Within r²SCAN, Cd replacing Si (Cd_{Si}) in α-cristobalite silicon dioxide (P41212, tetragonal) (1 out of 8) is found to have a substitutional energy of 10.85 eV.

Within GGA-PBEsol, the (100) surface plane of AlAgMg2S4 (I-42m, tetragonal) (d_slab = 5.7 Å) is found to have an E_vac − E_CBM of 4.40 eV.

An isolated sheet of GeS (germanium(II) sulfide) (P63mc, hexagonal) (1 layer thick) was studied in DFT-LDA (remark: doubtful), where its E_vac − E_CBM equals 4.13 eV. Measurements on GeS (Pnma) find an electron affinity of 4.11 eV (photoemission ionisation energy minus band gap).

The (100) surface plane of Ag3Au8 (C2/m, monoclinic) (d_slab = 13.2 Å) was studied in r²SCAN, where its mean nearest-neighbor separation equals 2.846 angstrom, its vertical distance between the film's topmost and bottommost nuclei equals 12.47 angstrom and its shortest nearest-neighbor distance equals 2.771 angstrom.

PtIrBa2Ge (P4/nmm, tetragonal) was studied in r2SCAN+SOC (remark: doubtful: it includes the strain energy of another functional's geometry), where its formation enthalpy equals -0.69 eV/atom.

An isolated sheet of Sb2S2Te (R-3m, rhombohedral) (1 layer thick) was studied in PET-OMat-S+D3(BJ) (machine-learned potential), where its energy of cleavage equals 0.32 J/m^2.

Within r²SCAN, the (010) surface plane of CuV3 (Cmmm, orthorhombic) (d_slab = 3.9 Å) is found to have a calculated band-gap energy of 0.00 eV.

Within r²SCAN, Sn replacing W (Sn_{W}) in SrWO4 (strontium tungsten oxide) (C2/c, monoclinic) (1 out of 4) is found to have a net magnetic moment of the simulation cell (spin only) of 2 μB and a largest atomic spin magnetic moment of 0.784 μB.

Within DFT-LDA, the (100) surface plane of CuScSSe (C2/m, monoclinic) (d_slab = 12.4 Å) (remark: doubtful: it includes the strain energy of another functional's geometry) is found to have a specific surface energy of 0.47 J/m^2.

Within GGA-PBEsol, La replacing Sc (La_{Sc}) in pyrochlore scandium pyrosilicate (1 out of 8) is found to have a substitutional energy of 1.36 eV.

The (100) surface plane of ScY2Ge2 (P4/mbm, tetragonal) (d_slab = 14.5 Å) was studied in SevenNet-0 (machine-learned potential), where its specific surface energy equals 1.16 J/m^2.

Within DFT-LDA, ZnMg4STe2Se2 (P1, triclinic) (remark: doubtful: it includes the strain energy of another functional's geometry) is found to have a formation enthalpy of -0.99 eV/atom.

Within rev-vdW-DF2, BrI (Cmcm, orthorhombic) (remark: doubtful: it relaxed to a cell whose proportions differ from the given one's by over 8%) is found to have a cell volume per atom of 36.0 Å³ per atom.

Within GGA-PBEsol, Ta replacing Nb (Ta_{Nb}) (next to 12 Co, 1 Nb and 3 Pt) in PtCo8Nb3 (P3m1, trigonal) (1 out of 9) (remark: not the ground state) is found to have a lattice constant a of 4.670 angstrom, a cell length c of 7.652 angstrom, a ⟨d⟩ from the doped site to its 16 NNs of 2.766 angstrom and a ΔV_atom/V_atom of -0.024 %.

Within r2SCAN-L, Bi2Rh7NiMg10 (I4/mmm, tetragonal) (closely spaced dopants) is found to have a density of states within about 0.4 eV of the Fermi energy of 0.487 states/eV per atom.

Within r2SCAN-L, BiInRbCsI6 (F-43m, cubic) is found to have a hole effective mass mh* harmonically averaged over directions of 0.063 m₀.

La replacing Ca (La_{Ca}) (next to 8 Ag) in GaAg2Ca3 (P4/mmm, tetragonal) (8.33% La-doped) was studied in HSE (remark: doubtful), where its density of states within about 0.4 eV of the Fermi energy equals 0.551 states/eV per atom.

Within r²SCAN, RhLa2CaS2O4 (P-1, triclinic) is found to have an average nearest-neighbor distance for sulfur atoms of 2.361 angstrom.

Within HSE, the (11-20) surface plane of GaZr4PN2 (P-6m2, hexagonal) (d_slab = 5.0 Å) is found to have a density of states within about 0.2 eV of the Fermi energy of 0.267 states/eV per atom.

Ti replacing Hg (Ti_{Hg}) in HgCu2SiSe4 (Pmn21, orthorhombic) (1 out of 4) was studied in HISS, where its calculated energy of the lowest unoccupied state relative to the highest occupied state equals 1.548 eV, its net magnetic moment of the simulation cell (spin only) equals 2 μB and its largest atomic spin magnetic moment equals 1.659 μB.

B replacing N (B_{N}) (next to 1 Hf, 4 Nb and 1 Ti) in NbTi2HfN4 (P4mm, tetragonal) (1 out of 16) was studied in HSE, where its density of states within about 0.4 eV of the Fermi energy equals 0.310 states/eV per atom.

The (101) surface plane of Pd2La2Ca (P4/mbm, tetragonal) (d_slab = 12.7 Å) was studied in r²SCAN, where its specific surface energy equals 0.98 J/m^2.

Au replacing Nb (Au_{Nb}) (11-fold site) in Nb5Si3 (pentaniobium trisilicide) (Fmmm, orthorhombic) (1 out of 20) was studied in r2SCAN+SOC (remark: doubtful: it includes the strain energy of another functional's geometry), where its substitutional energy equals 2.35 eV.

A neutral Ca antisite on the Rh site (Ca_{Rh}) in Sn4PdRhCa2 (Amm2, orthorhombic) (32-atom simulation cell) was studied in optB88-vdW, where its density of states within about 0.4 eV of the Fermi energy equals 0.420 states/eV per atom.

Within HSE, Al2Cu4HfSr (P-6m2, hexagonal) is found to have a density of states within about 0.4 eV of the Fermi energy of 0.352 states/eV per atom.

Ge substituting for Ga in BaGa2O4 (Ama2) (1 in 12) was studied in GGA-PBEsol, where its substitutional energy equals 1.74 eV.

The (010) surface plane of AgPdSr2 (P21/m, monoclinic) (d_slab = 6.9 Å) was studied in r2SCAN+SOC, where its density of states within about 0.2 eV of the Fermi energy equals 0.636 states/eV per atom.

Within DFT-LDA, the (010) surface of SrNi2Ga2 (Fddd) (7.8 Å film) is found to have a calculated band-gap energy of 0.00 eV.

Within PET-OMat-S (machine-learned potential), Ga substituting for Al (next to 6 Al, 2 Nb, 2 Ti and 2 W) in TiNbWAl5 (P4/mmm) (1 in 20) is found to have a substitutional energy of 0.11 eV.

Ta replacing Y (Ta_{Y}) (next to 10 Ga and 3 Ni) in Ga4NiRuY2 (Amm2, orthorhombic) (1 out of 8) was studied in vdW-DF-C09, where its density of states within about 0.4 eV of the Fermi energy equals 0.603 states/eV per atom.

Within rMS-RPBEl, In substituting for Au in Ba2AuAg3Sn4 (P-4m2) (1 in 4) (remark: doubtful: it includes the strain energy of another functional's geometry) is found to have a substitutional energy of 0.28 eV.

Within TM, a neutral As vacancy defect (Vac_{As}) (site 3 of 3) in Y6PAs5 (C2/m, monoclinic) (36-atom supercell, elemental reference states) (remark: doubtful: it includes the strain energy of another functional's geometry) is found to have an energy of formation of 3.41 eV.